Simulation summary

Formula  Space group  System  experiment  Method  Remark  Result
Pt7PdGe3Si5  Pm  neutral Si vacancy (site 4 of 5), 32-atom cell, from the pure elements  -  HSE06  doubtful: it includes the strain energy of another functional's geometry  formation energy 1.18 eV
GeNb5  Cmmm, #65  (010) facet, 20.3 Å thin film  -  r²SCAN+SOC  -  work function 4.85 eV
Zr3NbN3  Cmcm  (001) surface, 9.2 Å film  -  r²SCAN+SOC  -  work function 2.97 eV
chalcopyrite ZnSnP2  I-42d  Ag substituting for Zn, 1 in 8  -  PET-OMAD-S+D3(BJ) (machine-learned potential)  -  substitution energy 1.33 eV
AuNi2Sb2Sn2  R-3m, #166  (10-11) facet, 11.0 Å thin film  -  PBEsol  -  calculated band gap 0.00 eV
Ba2InSe5Y  P2_1, #4  -  Ba2InSe5Y (Cmc21): band gap = 2.31 eV (powder, diffuse reflectance)  PBEsol  -  calculated widest gap near the Fermi level 1.078 eV; calculated gap between filled and empty levels 1.078 eV
As3Nb8P5  Amm2, #38  V(P)^0 (site 1 of 4), supercell size: 32 atoms, reference: pure elements  -  PBEsol  -  formation energy 4.50 eV
La4Mg3Y  P4/mmm, #123  Lu(Y), site fraction 1/4  -  AM05  doubtful: it includes the strain energy of another functional's geometry  substitution energy 0.07 eV
AlY  Cmcm, #63  (001) facet, 6.6 Å thin film  -  PBEsol  -  work function 3.46 eV
Ge2SSe3  Cm, #8  As(Se) (site 3 of 3), dopant: As, 8.33%  -  LDA  -  net spin moment of the cell 1 μB; largest spin moment on one atom 0.270 μB
Ba4SnTe3S12  Pm  -  -  HSEsol  -  onset of strong absorption (10 per μm) 2.469 eV
Ti4Mo  P-1  neutral Ti vacancy (next to 4 Mo and 10 Ti), 30-atom cell  -  MS-B86bl  -  density of states within about 0.4 eV of the Fermi level 1.340 states/eV per atom
Au2Pd5Zn2  C2/m, #12  -  -  PBEsol  -  lowest optical phonon at the zone centre (negative if imaginary) 77.38 cm⁻¹
Pd5Pt  C2/m, #12  (100) facet, 6.7 Å thin film  -  r²SCAN+SOC  doubtful: it includes the strain energy of another functional's geometry  surface energy 1.60 J/m2
Ta3W4Cr  P4/mmm  (110) surface, 6.7 Å film  -  HSE06  -  calculated band gap 0.00 eV
In4NO7Sr2  Pma2, #28  pair arrangement: intermediate  -  rev-vdW-DF2  doubtful: it includes the strain energy of another functional's geometry  interaction energy of the pair (negative for attraction) -0.010 eV